DFT results

| compound | symmetry | system | theory | computed E<sub>g</sub>^dir [eV] | measured |
|---|---|---|---|---|---|
| Sn<sub>2</sub>OH<sub>2</sub> | No. 12 | ε<sub>biax</sub> = +1.5% in the (010) plane | r2SCAN | 0.627 | - |
| Rb<sub>4</sub>P<sub>3</sub>Br<sub>3</sub> | No. 8 | - | HSE06@PBE | 2.767 | - |
| M'-TaYO<sub>4</sub> | No. 13 | (010)-plane biaxial strain: +2%, cell clamped out of plane | HSE06@PBE | 6.245 | unstrained TaYO4 (C2/c): optical gap 5.0 eV (single crystal, absorption edge from Tauc plots of polarized transmittance) |
| HgZn3S4 | Pm | at 3 GPa | PBE0@PBE | 3.099 | - |
| hafnium tin oxide (Hf<sub>3</sub>SnO<sub>8</sub>) | No. 38 | - | HSEsol | 4.596 | - |
| Ga<sub>2</sub>S<sub>2</sub>Se | No. 44 | ε<sub>biax</sub> = -1.2% in the (100) plane | HSE06@PBE | 1.554 | - |
| barium calcium titanium oxide (BaCaTi<sub>2</sub>O<sub>6</sub>) | No. 225 | ε<sub>biax</sub> = +1.2% in the (001) plane | WC | 1.709 | - |
| CuAu-ordered AlGaN<sub>2</sub> | - | -1.5% [001] uniaxial strain | HSE06@PBE | 4.012 | - |
| CO2 | P42/mnm | - | HSE03 | 2.165 | - |
| magnesium zinc oxide (MgZnO<sub>2</sub>) | No. 123 | ε<sub>biax</sub> = +0.75% in the (001) plane | LDA | 2.765 | MgZnO2 (alloy, P63mc): band gap 4.5 eV (film) |
| ZnCdGe<sub>2</sub>O<sub>6</sub> | No. 146 | - | HSE06+D3(BJ) | 3.506 | - |
| TiPtS2Se2 | - | sheet | HSE06 | 0.811 | - |
| tantalum niobium vanadium oxide (TaNbV<sub>2</sub>O<sub>10</sub>) | No. 6 | - | HSE06 | 3.368 | - |
| WMoO6 | Cmm2 | - | HSE06@PBE | 2.757 | - |
| SiO2 | Pccn | - | HSE06@PBE | 7.473 | SiO2 (P42/mnm): optical gap 8.75 eV (single crystal, 290 K, optical absorption threshold) |
| zinc-blende ZrC | F-43m | - | HSE06@PBE | 1.151 | - |